When Cu (Fm-3m) is measured, the plasma energy is 8.8 eV (Drude fit to optical data). fcc copper was studied in PBE, where its density of states within about 0.4 eV of the Fermi level equals 0.323 states/eV per atom, its Drude plasma energy (mean over directions) equals 8.915 eV and its resistivity times mean free path, ρλ (mean over directions) equals 6.783 10⁻¹⁶ Ω m².

Within PBE, hexagonal zirconium(III) nitride (ZrN) in P6<sub>3</sub>/mmc is found to have a density of states within about 0.4 eV of the Fermi level of 0.298 states/eV per atom.

monoclinic HfTi<sub>2</sub>MoN<sub>2</sub> in C2 was studied in PBEsol, where its density of states within about 0.4 eV of the Fermi level equals 0.587 states/eV per atom.

A Cu dopant on an Ag site in cubic Li<sub>2</sub>AgIn in F-43m (site fraction 1/8) was studied in PBEsol, where its density of states within about 0.4 eV of the Fermi level equals 0.331 states/eV per atom.

Within PBEsol, a neutral C vacancy defect (site 2 of 3) in orthorhombic Ta<sub>3</sub>NbC<sub>4</sub> in Pmmm (32 atoms/cell) is found to have a density of states within about 0.4 eV of the Fermi level of 0.336 states/eV per atom.

Within PBEsol, KBi2 in I41/amd (under +3.6% of biaxial strain in the (001) plane) (remark: doubtful) is found to have a density of states within about 0.4 eV of the Fermi level of 0.516 states/eV per atom.

A Pt dopant on a Cu site in tetragonal CuBi<sub>2</sub> in I4/mcm (site fraction 1/8) was studied in PBEsol, where its density of states within about 0.4 eV of the Fermi level equals 0.470 states/eV per atom.

Within LDA, an isolated sheet of Ge<sub>2</sub>Se<sub>3</sub>S (remark: doubtful) is found to have a density of states within about 0.4 eV of the Fermi level of 0.275 states/eV per atom.